DFT results

AlGaSeSTe in Cc, monoclinic by SevenNet-0 (machine-learned potential) -> formation energy -0.70 eV per atom
BaFeCoP2 in I-4m2, neutral Ba vacancy, 25-atom cell by rev-vdW-DF2 -> density of states within about 0.4 eV of the Fermi level 0.442 states/eV per atom
FePd₂Ni₅ in I4/mmm, tetragonal, (100) surface plane, 3.6 Å thick film by HSE12s -> work function 4.43 eV
HgBr₂ in P3̄m1, trigonal, free-standing 2D crystal, N = 2 layers by LDA -> electron affinity 5.35 eV
WMoAl2 in P4mm, (110) surface, 6.8 Å film by HSE03+SOC -> computed band gap 0.00 eV
Rb₂ZrCl₄Br₂ in I4/m, tetragonal by r²SCAN -> volume 31.5 Å³ per atom
Nb₃TeI₇ in P3m1, trigonal, free-standing 2D crystal, 1-layer slab by rev-vdW-DF2 (remark: doubtful) -> electron affinity 4.18 eV
Ca₂Cu₃Zn in P6₃/mmc, hexagonal, (101̄0) surface plane, 4.6 Å thick film by WC -> density of states within about 0.2 eV of the Fermi level 0.465 states/eV per atom
Ru6IrAg in P4/mmm, Pd substituting for Ag, 1 in 4 by PBEsol -> substitution energy -1.36 eV
La₄AsN₃ in Pm3̄m, cubic by PBEsol -> bulk modulus 101 GPa
CaGa₂P₂O₇ in R32, rhombohedral by LMBJ (remark: doubtful) -> hole mass (harmonic mean over directions) 2.829 m_e
ordered HfS₀.₆SeTe₀.₄ in P3m1, trigonal, neutral antisite selenium on the sulfur sublattice (site 3 of 3), 45-atom supercell by r2SCAN+D3(BJ) -> density of states within about 0.4 eV of the Fermi level 0.197 states/eV per atom
Ti6NbBi in Amm2 by r²SCAN -> bulk modulus 115 GPa
Nb₃WMo₂ in Cm, monoclinic, (010) surface plane, 9.6 Å thick film by HSE06 -> density of states within about 0.2 eV of the Fermi level 0.779 states/eV per atom
SrY2Ag2Al7 in C2/m, neutral Ag vacancy, 36-atom cell, from the pure elements by HSE06 (remark: doubtful: it includes the strain energy of another functional's geometry) -> formation energy 1.04 eV
NpSe in Fm3̄m, cubic by LDA -> density of states within about 0.2 eV of the Fermi level 3.911 states/eV per atom, mean Fermi velocity 0.925 10⁵ m/s, spin polarisation near the Fermi level 82.67 %, largest spin moment on one atom 3.755 μB [experimental value: ordered moment 1.3 μB (for Np)]
GaNbO₄ in Pnc2, orthorhombic by LDA (remark: doubtful: it includes the strain energy of another functional's geometry) -> formation energy -2.69 eV per atom
Zr₅SeO₇ in R3m, rhombohedral by MVS -> density of states within about 0.4 eV of the Fermi level 0.259 states/eV per atom
La3Ir7Rh2 in R-3m by HSE12 -> density of states within about 0.4 eV of the Fermi level 0.560 states/eV per atom
PtFeO₂ in R3̄m, rhombohedral, (112̄0) surface plane, 5.6 Å thick film by WC -> net magnetic moment 0.95 μB per atom
Cu5Sb in C2/m, (010) surface, 7.5 Å film by r²SCAN -> surface energy 1.06 J/m²
SrSn₅Te₆ in C2/m, monoclinic, (010) surface plane, 6.7 Å thick film by HSE06 -> computed band gap 0.00 eV
LaAuSTe in Pbcm, Br substituting for S, 1 in 8 by r2SCAN+D3(BJ) -> computed widest gap near the Fermi level 0.961 eV, computed gap between filled and empty levels 0.000 eV
ordered Rb₀.₅K₀.₅MnCl₃ in Cmmm, orthorhombic by PBEsol+DMFT -> largest lasting moment of a d shell in the paramagnet 4.858 μB, largest instantaneous moment of a d shell 4.872 μB
LuSF in R-3m, (11-20) surface, 7.8 Å film by HSE06 -> ionization potential 6.16 eV
MoRh₂ in Pnma, orthorhombic, (100) surface plane, 4.7 Å thick film by BEEF-vdW -> work function 4.93 eV
MgO in Fm-3m, Pd substituting for Mg, 1 in 27 by optB86b-vdW+U -> net spin moment of the cell 1.999 μB, largest spin moment on one atom 1.220 μB
TiCu2Al in Fm-3m, Ru substituting for Ti, 1 in 8 by AM05 (remark: doubtful: it includes the strain energy of another functional's geometry) -> substitution energy 1.85 eV
Y₃Ag₃SnSe₈ in R3̄m, rhombohedral, cadmium atom occupying a silver lattice site, 1/6 substitution by r2SCAN+rVV10+SOC (remark: doubtful: it includes the strain energy of another functional's geometry) -> substitution energy -0.97 eV
Ca₃MnN₃ in Cmcm, orthorhombic, neutral nitrogen vacancy (6-fold site), 56-atom supercell by LDA -> largest spin moment on one atom 1.809 μB
V4Pt in R-3m by PBEsol -> volume 13.2 Å³ per atom
MgNb₂Ir₃ in P4/mmm, tetragonal by PBEsol -> density of states within about 0.2 eV of the Fermi level 0.786 states/eV per atom